Task: estimate the MACE-MPA-0 (machine-learned potential) result for Pd [Fm-3m] (-0.8% uniaxial strain along [111]).
Answer: E(ε) − E(0) 0.596 meV atom⁻¹ and applied uniaxial stress (σ > 0 for tension) -1.544 GPa

Q: What does r²SCAN+D3(BJ) give for ordered WZrS₃.₅Se₀.₅ [P3m1, trigonal]?
A: The cell volume per atom is 20.4 A^3/atom.

Task: estimate the EV93 result for HfTaNbC₃ (hafnium tantalum niobium carbide) [P3m1, trigonal].
Answer: near-Fermi-level density of states (DOS, window half-width ≈ 0.2 eV) 0.279 states/eV per atom

Task: estimate the vdW-DF3-opt2 result for AuAg₃ intermetallic [I4/mmm, tetragonal] (-1% biaxial strain parallel to (001)).
Answer: near-Fermi-level density of states (DOS, window half-width ≈ 0.2 eV) 0.263 states/eV per atom and ⟨v_F⟩ 12.88 10⁵ m/s

Task: estimate the revPBE0 result for GaS [R-3m] (-3% uniaxial strain along [11-20], other dimensions held).
Answer: calculated E_gap 3.12 eV
When GaS (3-layer polytype, R-3m) is measured, the band gap is 2.55 eV (film, room-temperature photoluminescence).

Q: What does LAK give for Ti2InAl [P4/mmm]?
A: The cell volume per atom is 18.2 A^3/atom.

Task: estimate the DFT (LDA) result for CoIr2 [P-3m1].
Answer: net spin moment 0.48 Bohr magnetons per atom

Task: estimate the DFT-PBEsol result for ordered Cs₀.₅Rb₀.₅Br₀.₇₅I₀.₂₅ [Cmmm, orthorhombic].
Answer: cell volume per atom 45.7 A^3/atom

Q: What does DFT-PBEsol give for Eu3CaMg2 [P4/mmm]?
A: The near-Fermi-level density of states (DOS, window half-width ≈ 0.4 eV) is 3.135 states/eV per atom, the spin polarisation near the Fermi level is 71.24 %, the highest phonon frequency at q = 0 for the cell used in the calculation is 185.9 cm^-1 and the max. atomic spin moment m_s is 6.992 μB.

Task: estimate the DFT-PBEsol result for ordered PbS₀.₇₅Te₀.₂₅ [R3m, rhombohedral].
Answer: cell volume per atom 32.3 A^3/atom

Task: estimate the DFT (LDA) result for LaScNi₂Sn₂ intermetallic [P3̄m1, trigonal].
Answer: near-Fermi-level density of states (DOS, window half-width ≈ 0.2 eV) 0.485 states/eV per atom

Task: estimate the bond-order (force field) result for zinc-blende ZnTe (+1.5% uniaxial deformation along [111], cell otherwise fixed).
Answer: E(ε) − E(0) 1.727 meV atom⁻¹ and applied uniaxial stress (σ > 0 for tension) 1.315 GPa

Task: estimate the optB88-vdW result for L12 Ni₃Mn (+0.8% biaxial strain parallel to (001)).
Answer: near-Fermi-level density of states (DOS, window half-width ≈ 0.2 eV) 1.085 states/eV per atom, ⟨v_F⟩ 2.467 10⁵ m/s, spin polarisation near the Fermi level 3.67 %, max. atomic spin moment m_s 3.184 μB, E(ε) − E(0) 0.958 meV atom⁻¹ and mean in-plane stress σ_∥ (positive = tensile) 1.750 GPa
Measurements on unstrained Ni3Mn (Cu3Au type, ordered, Pm-3m) find an ordered moment of 3.18 μB (for Mn, 298 K, neutron diffraction).

Task: estimate the SevenNet-0 (machine-learned potential) result for Gd₃ScO (gadolinium scandium oxide) [Pm3̄m, cubic] (remark: not the ground state).
Answer: cell volume per atom 23.9 A^3/atom

Task: estimate the SevenNet-l3i5 (machine-learned potential) result for Mg3HgO4 [P4/mmm].
Answer: frequency of the lowest Γ-point optical mode (negative values denote imaginary frequencies) -181.1 cm^-1

Task: estimate the hybrid DFT (HSE06) result for ordered Hf₀.₅Zr₀.₅Si₂C₃ [Cm, monoclinic].
Answer: calculated lowest direct bandgap 1.169 eV

Q: What does DD-r²SCANH give for ordered BaMgSe₀.₅S₁.₅ [Pmm2, orthorhombic] (+2% [001] uniaxial strain)?
A: The calculated lowest direct bandgap is 3.737 eV.

Q: What does DFT (r2SCAN) give for CaCuF₆ (calcium copper fluoride) [R3̄, rhombohedral] (-0.8% biaxial strain parallel to (0001))?
A: The frequency of the lowest Γ-point optical mode (negative values denote imaginary frequencies) is -350.8 cm^-1.

Task: estimate the HSE06+D3(BJ) result for LiH₄WNS₄ [I4̄, tetragonal].
Answer: frequency of the lowest Γ-point optical mode (negative values denote imaginary frequencies) -171.0 cm^-1

Task: estimate the PET-OMat-S (machine-learned potential) result for ZrNbZn₆ intermetallic [P4/mmm, tetragonal].
Answer: E_f -0.21 eV/atom

Q: What does DFT (LDA) give for Ba₂Au₂Zn intermetallic [Immm, orthorhombic]?
A: The calculated E_gap is 0.00 eV.

Task: estimate the DFT-PBEsol result for Ti₃C₂ (titanium carbide) [C2/m, monoclinic].
Answer: E_f -0.87 eV/atom

Task: estimate the hybrid DFT (HSE06) result for Ta₂MoRh intermetallic [P4/mmm, tetragonal].
Answer: calculated E_gap 0.00 eV

Task: estimate the PBEsol on HSE06 bands + SOC result for Ga₂AlN₃ (gallium aluminum nitride) [P3m1, trigonal] (+3% [0001] uniaxial strain).
Answer: 300 K electron mobility averaged over x, y and z 1428 cm²/(V s), μ_e along the stress axis at 300 K 1536 cm²/(V s), μ_n (⊥ stress, avg., 300 K) 1373 cm²/(V s), μ_p at 300 K (isotropic average) 60.39 cm²/(V s), μ_p (∥ stress, 300 K) 12.09 cm²/(V s) and mean transverse hole mobility μ_h (⊥ loading axis, T = 300 K) 84.54 cm²/(V s)

Q: What does SevenNet-l3i5 (machine-learned potential) give for Ca₂OBrI [C2/m, monoclinic]?
A: The E_f is -2.34 eV/atom.

Task: estimate the DFT (r2SCAN) result for Ti2ZrNi [P4/mmm].
Answer: frequency of the lowest Γ-point optical mode (negative values denote imaginary frequencies) 130.9 cm^-1

Q: What does DFT-PBEsol give for RuRh₃Ga₄ intermetallic [P4/mmm, tetragonal]?
A: The bulk elastic modulus is 215 GPa.

Task: estimate the hybrid DFT (HSE06) result for ordered BeS₀.₂Te₀.₈ [R3m, rhombohedral] (+1% biaxial strain parallel to (101̄0)).
Answer: calculated E_gap 2.32 eV

Task: estimate the SevenNet-l3i5 (machine-learned potential) result for TaAgCu₄ intermetallic [F4̄3m, cubic] (remark: without LO-TO splitting).
Answer: highest optical phonon frequency at Γ 348 cm^-1

Q: What does hybrid DFT (HSE06) give for rock-salt ZrN [Fm-3m] (+3% biaxial strain in the (111) plane, other dimensions held)?
A: The calculated E_gap is 0.00 eV.
In experiments on unstrained ZrN (NaCl type, Fm-3m), the band gap is 0 eV (a metal, no gap).

Task: estimate the rSCAN result for Ga₃BP₄ [P4̄m2, tetragonal] (+1.5% biaxial strain parallel to (001)).
Answer: E(ε) − E(0) 4.619 meV atom⁻¹ and mean in-plane stress σ_∥ (positive = tensile) 2.652 GPa

Q: What does SevenNet-l3i5 (machine-learned potential) give for TiV4W [F-43m] (remark: without LO-TO splitting)?
A: The highest optical phonon frequency at Γ is 280 cm^-1.